{"formula": "V2Ca3O5F2", "sg": "I4/mmm", "xc": "r2SCAN", "net magnetic moment μ [μB/atom]": 0.00}
{"formula": "Ga2BAs3", "sg": "P3m1", "case": "+3.6% biaxial strain in the (10-10) plane", "xc": "PBE", "volume per atom [Å^3/atom]": 21.7}
{"formula": "SnZrSe4", "case": "2D form, +0.5% uniaxial strain along a shortest lattice vector", "xc": "WC", "DOS near EF (about ±0.2 eV) [states/eV per atom]": 0.205}
{"formula": "Ta3ZrSi4", "sg": "Pmm2", "xc": "PBE", "formation energy [eV/atom]": -0.30}
{"formula": "PbRb2O2", "sg": "P212121", "xc": "MACE-MPA-0 (machine-learned potential)", "VRH shear modulus G [GPa]": 10.73, "E_Hill [GPa]": 25.71, "VRH Poisson's ratio": 0.198, "isotropic aggregate VP [km/s]": 2.347, "polycrystalline transverse sound velocity [km/s]": 1.440, "elastic Debye temperature θD [K]": 159.1}
{"formula": "Hf5Ge3", "sg": "P63/mcm", "case": "-0.5% biaxial strain in the (10-10) plane", "xc": "r2SCAN", "DOS near EF (about ±0.4 eV) [states/eV per atom]": 0.444, "strain energy Es [meV atom⁻¹]": 0.918, "mean in-plane stress (negative in compression) [GPa]": -1.458}
{"formula": "Sn2LaKO6", "sg": "Fm-3m", "xc": "LDA+U", "VRH Poisson's ratio": 0.267, "isotropic aggregate VP [km/s]": 6.874, "polycrystalline transverse sound velocity [km/s]": 3.876, "elastic Debye temperature θD [K]": 547.5}
{"formula": "Mo2WC3", "sg": "P-6m2", "case": "at 6 GPa", "xc": "PBEsol", "volumetric strain [%]": -1.505}
{"formula": "SnTlIn2Ti12", "sg": "P-6m2", "xc": "MACE-MPA-0 (machine-learned potential)", "bulk modulus B0 [GPa]": 111}
{"formula": "AlB2N3", "sg": "Fmm2", "xc": "r2SCAN+rVV10", "wavenumber of the lowest-lying optical phonon at the Brillouin zone centre (negative if imaginary) [cm-1]": 54.43}
{"formula": "CaSrSi", "sg": "Pnma", "case": "+2% biaxial strain in the (001) plane", "xc": "r2SCAN", "volume per atom [Å^3/atom]": 31.1, "measured": "unstrained CaSrSi (Pnma): volume = 30.63 Å³/atom (diffraction)"}
{"formula": "FePd", "sg": "R-3m", "case": "spins alternating (0001) planes", "xc": "PBEsol", "volume per atom [Å^3/atom]": 13.2}
{"formula": "La2TiScO6", "sg": "P4/mmm", "xc": "LDA", "volume per atom [Å^3/atom]": 12.2}
{"formula": "rorisite (CaFCl)", "sg": "P4/nmm", "xc": "AM05", "electron effective mass m* [m0]": 0.78}
{"formula": "ordered PtPdGe0.5Si1.5", "sg": "Pm", "case": "-2% biaxial strain in the (001) plane", "xc": "PBEsol", "volume per atom [Å^3/atom]": 14.8}
{"formula": "NaAgHI", "sg": "P4mm", "xc": "PBE", "remark": "without LO-TO splitting", "top zone-centre optical mode [cm-1]": 846}
{"formula": "WTi", "sg": "Cmmm", "case": "+2.4% shear strain between [010] and [100]", "xc": "PBE", "DOS near EF (about ±0.2 eV) [states/eV per atom]": 1.409, "mean carrier speed at the Fermi energy [10⁵ m/s]": 3.976, "strain energy Es [meV atom⁻¹]": 2.311, "shearing stress (τ) [GPa]": 1.849}
{"formula": "ZnMg2O3", "sg": "I4/mmm", "case": "+1.5% biaxial strain in the (001) plane, other dimensions held", "xc": "WC", "calculated minimum vertical band gap [eV]": 3.114}
{"formula": "AuAsSn2O6", "sg": "Pmm2", "xc": "PBE", "mean nearest-neighbor separation [angstrom]": 1.980, "average nearest-neighbor distance at the 4-coordinate As site [angstrom]": 2.007}
{"formula": "NbHfSrBaO6", "sg": "F-43m", "xc": "PBE", "DOS near EF (about ±0.2 eV) [states/eV per atom]": 0.233}
{"formula": "wurtzite-derived MgGeN2", "case": "+3% biaxial strain in the (100) plane, other dimensions held", "xc": "LDA", "strain energy Es [meV atom⁻¹]": 23.15, "mean in-plane stress (negative in compression) [GPa]": 10.27}
{"formula": "Sc2TaNbO8", "sg": "P2", "case": "P2 order with 50% unlike pairs", "xc": "MACE-MPA-0 (machine-learned potential)", "volume per atom [Å^3/atom]": 12.0}
{"formula": "TaBiCs4Cl12", "sg": "P-3m1", "xc": "PW91", "volume per atom [Å^3/atom]": 35.3}
{"formula": "Co2Cs6O5", "sg": "P42/mnm", "xc": "PBE+U", "formation energy [eV/atom]": -1.35}